First-principles data

At the r2SCAN level, BaSrSi (barium strontium silicide) (Pnma) (remark: without LO-TO splitting) shows a highest Γ-point phonon frequency of 223 cm⁻¹.
At the PBEsol level, Sn3Pb2Si3 (tin lead silicide) (Amm2) shows a formation enthalpy of 0.3 eV/atom.
According to HSE06, intermetallic Ti4PtZn (Cmmm) (in the Hf4PtZn lattice) has a density of states N(E) averaged over approximately E_F ± 0.2 eV of 0.655 states/eV per atom.
At the PET-OMAD-S+D3(BJ) (machine-learned potential) level, YSc2Al2N5 (Cm) shows an incompressibility of 203 GPa.
When C (diamond, Fd-3m) is measured, the band gap is 5.33 eV. According to r2SCAN, rhombohedral graphite (C) (R-3m) has a calculated energy gap of 0.0 eV.
Experiment gives WSSe (Janus 2H-type monolayer, P3m1) a highest zone-centre phonon of 423 cm⁻¹ (monolayer, 10 K, Raman). According to BEEF-vdW, WSSe (R3m) (remark: without LO-TO splitting) has a highest Γ-point phonon frequency of 404 cm⁻¹.
At the PET-OMat-S+D3(BJ) (machine-learned potential) level, AuS2Br (C222_1) shows a G_VRH of 8.22 GPa, a modulus of elasticity (Hill average) of 21.40 GPa and a ν_H of 0.302.
According to PBEsol, ScCuOS (P4/nmm) has an average volume per atom of 13 Å³ per atom.
At the rVV10 level, H2HgF4 (C2/m) (remark: doubtful: two programs disagree under rVV10) shows a calculated energy gap of 2.4 eV.
At the rMS-RPBEl level, CuSiO3 (Pmma) (-3% [010] uniaxial strain) (remark: not the ground state) shows a magnetic moment of 0.2 μB per atom.
According to LDA, Ti3VC2Sb2 (P3m1) has a density of states N(E) averaged over approximately E_F ± 0.2 eV of 0.527 states/eV per atom.
At the r2SCAN+rVV10 level, Hf2SnPtTe8 (hafnium tin platinum telluride) (P3m1) shows an average volume per atom of 30 Å³ per atom.
According to PET-OMAD-S (machine-learned potential), intermetallic Pd2AuZn3 (P4/mmm) (+1.5% equibiaxial strain in (001)) has an energy difference ΔE with respect to the unstrained lattice of 1.309 meV per atom and a mean in-plane normal stress in the tension-positive convention of 0.907 GPa.
According to r2SCAN+D4+SOC, In5As4Sb (R3m) (at 1.5 GPa) has a calculated energy gap of 0.0 eV.
Experimentally, Zr3N4 (I-43d) has a volume of 10.94 Å³/atom (diffraction). According to r2SCAN, Zr3N4 (C2/m) has an average volume per atom of 14 Å³ per atom.
At the PBEsol level, CaSnPbTe3 (Imm2) (remark: doubtful: it relaxed to a cell whose proportions differ from the given one's by over 8%) shows a calculated energy gap of 0.8 eV.
At the LDA level, MgSc2GeO6 (R3) shows a calculated minimum vertical band gap of 4.589 eV.
According to PET-OMat-S (machine-learned potential), intermetallic Ru2AlGa (P4/mmm) has a G_VRH of 91.95 GPa, a modulus of elasticity (Hill average) of 238.8 GPa, a C11 of 333.5 GPa, a C12 of 104.9 GPa, a C13 of 153.1 GPa and a C33 of 287.9 GPa.
At the LDA level, Pt6AuSb (platinum gold antimonide) (Fm-3m) shows a formation enthalpy of -0.1 eV/atom.
At the HSE06 level, KNaS (potassium sodium sulfide) (Pnma) shows a wavenumber of the lowest-lying optical phonon at the Brillouin zone centre (negative if imaginary) of -85.67 cm⁻¹.
According to r2SCAN+rVV10, Bi2Te2O7 (C2/m) has an average volume per atom of 16 Å³ per atom.
At the r2SCAN level, ScAl2N3 (P-6m2) (+1.5% uniaxial strain along [1-100], other dimensions held) shows an energy difference ΔE with respect to the unstrained lattice of 2.082 meV per atom and a stress along the uniaxial loading direction (positive for tension) of 4.247 GPa.
According to LDA, Ta4CoSi (I422) has an average volume per atom of 15 Å³ per atom.
At the PBEsol level, Cd2CuInS4 (I-42m) shows a formation enthalpy of -0.6 eV/atom.